DFT results

GFN1-xTB (tight binding) predicts that zinc-blende gallium arsenide (F-43m, No. 216) has a Hill shear modulus of 29.78 GPa, a VRH-averaged elastic modulus E of 75.84 GPa, a total energy per atom referenced to the wurtzite (B4) structure of -4.91 meV atom⁻¹, a Poisson's ratio (Voigt–Reuss–Hill average) of 0.273, a Vickers hardness H_V from an empirical formula of 4.497 GPa and a polycrystalline longitudinal sound velocity of 4.375 km/s. Experimentally, GaAs (F-43m) has a shear modulus of 46.6 GPa, a Young's modulus of 117 GPa, a Poisson's ratio of 0.24, a Knoop hardness of 750 kgf/mm², or 7.35 GPa (50 g load) and a longitudinal speed of sound of 5.2 km/s (cubic).

EAM (force field) predicts that trigonal Al₃CuCo (P3m1, No. 156) has a Hill shear modulus of 15.60 GPa, a VRH-averaged elastic modulus E of 44.25 GPa, an elastic stiffness constant C11 of 112.9 GPa, an elastic stiffness constant C12 of 97.33 GPa, an elastic stiffness constant C13 of 64.94 GPa and an elastic stiffness constant C33 of 128.4 GPa.

GFN1-xTB (tight binding) predicts that monoclinic Sn₄Si₃C (Pm, No. 6) has a Hill shear modulus of 39.02 GPa and a VRH-averaged elastic modulus E of 105.0 GPa.

PET-OMat-S (machine-learned potential) gives rhombohedral V₃MnLi₂O₈ (R3m, No. 160) a Hill shear modulus of 33.53 GPa, a VRH-averaged elastic modulus E of 91.56 GPa, an elastic stiffness constant C11 of 208.1 GPa, an elastic stiffness constant C12 of 116.3 GPa, an elastic stiffness constant C13 of 62.25 GPa and an elastic stiffness constant C33 of 153.5 GPa.

SevenNet-0 (machine-learned potential) gives hexagonal PbNi₄BaSi₂ (P-6m2, No. 187) a Hill shear modulus of 23.37 GPa, a VRH-averaged elastic modulus E of 62.91 GPa, an elastic stiffness constant C11 of 136.6 GPa, an elastic stiffness constant C12 of 79.43 GPa, an elastic stiffness constant C13 of 37.73 GPa and an elastic stiffness constant C33 of 76.80 GPa.

PET-MAD-S 1.6+D3(BJ) (machine-learned potential) predicts that rhombohedral GaIn₄N₅ (R3m, No. 160) has a Hill shear modulus of 57.65 GPa, a VRH-averaged elastic modulus E of 153.1 GPa, an elastic stiffness constant C11 of 242.6 GPa, an elastic stiffness constant C12 of 105.4 GPa, an elastic stiffness constant C13 of 88.52 GPa and an elastic stiffness constant C33 of 286.4 GPa.

r2SCAN meta-GGA gives hexagonal Pb₂Mo (P6₂22, No. 180) a Hill shear modulus of 43.80 GPa, a VRH-averaged elastic modulus E of 114.5 GPa, an elastic stiffness constant C11 of 136.9 GPa, an elastic stiffness constant C12 of 61.88 GPa, an elastic stiffness constant C13 of 77.07 GPa and an elastic stiffness constant C33 of 213.3 GPa.

SCAN gives cubic germanium telluride a Hill shear modulus of 45.42 GPa, a VRH-averaged elastic modulus E of 105.9 GPa, an elastic stiffness constant C11 of 166.1 GPa, an elastic stiffness constant C12 of -4.03 GPa and an elastic stiffness constant C44 of 29.02 GPa. Experimentally, GeTe (R3m) has a shear modulus of 23.4 GPa (ultrasonic pulse-echo time of flight) and a Young's modulus of 50.9 GPa (resonant ultrasound spectroscopy at room temperature).

GGA-PBEsol gives trigonal ZnHgSSe (P3m1, No. 156) a Hill shear modulus of 20.93 GPa, a VRH-averaged elastic modulus E of 56.44 GPa, an elastic stiffness constant C11 of 88.81 GPa, an elastic stiffness constant C12 of 49.24 GPa, an elastic stiffness constant C13 of 42.73 GPa and an elastic stiffness constant C33 of 112.0 GPa.

MACE-MPA-0 (machine-learned potential) gives ZrCu2Au (Fm-3m) a Hill shear modulus of 41.63 GPa, a VRH-averaged elastic modulus E of 113.4 GPa, an elastic stiffness constant C11 of 151.5 GPa, an elastic stiffness constant C12 of 130.4 GPa, an elastic stiffness constant C44 of 94.05 GPa and a Poisson's ratio (Voigt–Reuss–Hill average) of 0.362.

PET-OMAD-S (machine-learned potential) gives rhombohedral Hg₅SeTe₄ (R3m, No. 160) a Hill shear modulus of 11.24 GPa, a VRH-averaged elastic modulus E of 30.96 GPa, an elastic stiffness constant C11 of 62.49 GPa, an elastic stiffness constant C12 of 34.99 GPa, an elastic stiffness constant C13 of 29.29 GPa and an elastic stiffness constant C33 of 66.50 GPa.

PET-OMat-S (machine-learned potential) predicts that cubic Ge₅C₃ (P-43m, No. 215) has a Hill shear modulus of 88.96 GPa, a VRH-averaged elastic modulus E of 215.8 GPa, an elastic stiffness constant C11 of 215.0 GPa, an elastic stiffness constant C12 of 80.23 GPa and an elastic stiffness constant C44 of 107.1 GPa.